Simulation summary

Experimentally, GaN (P63mc) has a volume of 11.52 Å³/atom (diffraction). At the DFT-HSE06 level, rock salt GaN shows an average volume per atom of 9 Å³/atom.
According to WC, NiRhP [F4̄3m] has an average volume per atom of 13 Å³/atom.
When SnO2 (P42/mnm) is measured, the volume is 11.91 Å³/atom (diffraction). According to vdW-DF-cx, SnO₂ [Ibam] has an average volume per atom of 18 Å³/atom.
According to DFT-PBEsol, FeGeN₂ [P6₃/mmc] has an average volume per atom of 10 Å³/atom.